| Crystal | Symmetry | System | Method | Remark | Result | experiment |
|---|---|---|---|---|---|---|
| orthorhombic KGe3As3 | Pnma, #62 | - | r²SCAN | - | ΔEf -0.3 eV per atom | - |
| orthorhombic Pd3Bi intermetallic | Pmma, #51 | (1 0 0) slab | r²SCAN | on the first side of (100), next to Pd | Ea(H2S* dissociation, r2SCAN) 0.06 eV; H2S dissociated-state energy with the fragments next to each other (r2SCAN meta-GGA) -1.21 eV; DFT-r2SCAN transition-state energy for bond cleavage in H2S -0.459 eV | - |
| monoclinic Cu2CdSnTe3S | Cm, #8 | - | HSE | - | calculated Eg^dir 0.73 eV; calculated electronic band gap Eg with SOC included 0.59 eV | - |
| PbBi2S4 | R-3m | - | HSE06+D3 | - | calculated energy band gap 1.2 eV | - |
| Sc3IrO6 | R-3 | - | HSE | - | calculated Eg^dir 3.87 eV | - |
| TiWNi6 | P4/mmm | - | r²SCAN | - | ΔEf -0.1 eV per atom | - |
| triclinic Ag7Cd5Si4S16 | P1, #1 | NM calculation | r2SCANh | - | crystallographic density Dx 4.45 g/cc | - |
| orthorhombic Ti2GeSi3 | Pmmn, #59 | isolated Sn solute atom | r²SCAN | - | Sn solution enthalpy 1.22 eV; heat of solution of tin at its solubility limit 1.22 eV; V(cell with one Sn solute) − V(pristine cell) 10.2 Å³ | - |
| Ba3InN | Pm-3m | no spin | r²SCAN | - | atomic volume 35 A^3/atom | - |
| orthorhombic Cd3ZnO4 (cadmium zinc oxide) | Pmn21, #31 | - | PBEsol-1/2 | - | PBEsol-1/2 band gap 2.39 eV | Cd3ZnO4 (alloy, Fm-3m): optical gap = 2.8 eV |
| trigonal Ba7Ta16VO48 (barium tantalum vanadium oxide) | P-31m, #162 | - | r2SCANh | - | calculated energy band gap 3.8 eV | - |
| cubic Y27AsN26 | Fm-3m, #225 | - | r2SCANh | - | calculated energy band gap 0.9 eV | - |
| zinc-blende InP | F-43m | - | r²SCAN | - | atomic volume 26 A^3/atom | volume = 25.03 Å³/atom (diffraction) |
| orthorhombic RuB4 (ruthenium tetraboride) | Pnnm, #58 | (1 0 1) slab | r2SCAN+rVV10 | - | work function 4.7 eV | - |
| hexagonal ScHf2N3 (scandium hafnium nitride) | P63mc, #186 | neutral vacant N site (Va_N) | r²SCAN | - | net moment change per monovacancy (ΔM_vac) 0.00 Bohr magnetons | - |
| cubic SiF4 (tetrafluorosilane) | I-43m, #217 | - | r2SCAN+rVV10 | - | shear modulus 6 GPa; Young modulus 15 GPa | - |